When LaYB6C6 [R3m] (biaxially strained by +2% in the (0001) plane) is calculated with DFT (PBEsol), the cell volume per atom is 9.8 A^3/atom.
When IrPdNiSi6 [Imm2] is calculated with optB88-vdW, the density of states N(E) averaged over approximately EF ± 0.2 eV is 0.217 states/eV per atom.
We ran DFT (PBEsol) on a sheet of Bi4S3Te3 (+1% uniaxial strain in its plane, at right angles to a shortest lattice vector) and found that its elastic strain energy is 0.382 meV/atom and its σ2D (uniaxial, tensile positive) is 0.542 N/m.
As measured, YNi3 (R-3m) has a volume of 14.57 Å³/atom (diffraction). We ran r²SCAN+rVV10 on YNi3 [Pm-3m] and found that its cell volume per atom is 13.9 A^3/atom.
We ran SevenNet-l3i5+D3(BJ) (machine-learned potential) on BaGaBO3Cl2 [P63/m] (remark: without LO-TO splitting) and found that its highest optical phonon frequency at Γ is 1158 cm-1.
When ordered Ta0.75Nb0.25Al [I4/mmm] is calculated with rSCAN (remark: doubtful: it includes the strain energy of another functional's geometry), the formation energy from the elements is -0.29 eV atom⁻¹.
We ran HSE06 hybrid DFT on K2LuCuI6 [Fm-3m] and found that its computed energy band gap is 2.83 eV.
When Al2NP [P-4m2] is calculated with r2SCAN meta-GGA, the compression modulus is 133 GPa.
When Zr4HgGeC2 [P-6m2] is calculated with PET-MAD-S 1.6 (machine-learned potential), the Hill-averaged shear modulus GH is 65.52 GPa, the modulus of elasticity (Hill average) is 165.3 GPa, the C11 is 224.6 GPa, the C12 is 60.99 GPa, the C13 is 70.25 GPa and the C33 is 188.6 GPa.
When Sr4AgCuO8 [C2/m] is calculated with MACE-MPA-0 (machine-learned potential), the formation energy from the elements is -1.83 eV atom⁻¹.
When Li3Sb [Fm-3m] (on the lattice of Li3Bi) is calculated with DFT (PBE), the Hill-averaged shear modulus GH is 20.13 GPa, the modulus of elasticity (Hill average) is 47.30 GPa, the C11 is 34.12 GPa, the C12 is 19.32 GPa and the C44 is 38.25 GPa.
When GeBiSbSe4 [I-4m2] is calculated with DFT (PBEsol), the cell parameter a is 5.711 Å, the c lattice constant is 11.29 Å, the mass density is 6.486 g/cm³ and the mean distance to the closest neighbouring atom is 2.803 Å.
In experiments on unstrained Mn3Sn (P63/mmc), the ordered moment is 3 μB (for Mn, by neutron diffraction). When Mn3Sn [P63/mmc] (biaxially strained by -0.8% in the (0001) plane) is calculated with DFT (PBEsol), the max. atomic spin moment ms is 1.600 μB, the elastic strain energy is 1.956 meV/atom and the avg. in-plane stress (+ = tension) is -3.007 GPa.
We ran LAK on MoAs2 [Pa-3] and found that its density of states N(E) averaged over approximately EF ± 0.4 eV is 0.590 states/eV per atom, its degree of spin polarisation around EF is 45.63 % and its max. atomic spin moment ms is 2.287 μB.
When Ca2OCl2 [Cmmm] is calculated with SevenNet-0+D3(BJ) (machine-learned potential) (remark: without LO-TO splitting), the highest optical phonon frequency at Γ is 453 cm-1.
Measurements on Ba0.5Sr0.5TiO3 (alloy, Pm-3m) find a band gap of 3.46 eV (film, optical absorption edge). When ordered Ba0.5Sr0.5TiO3 [Pm] is calculated with vdW-DF-C09, the computed energy band gap is 1.89 eV.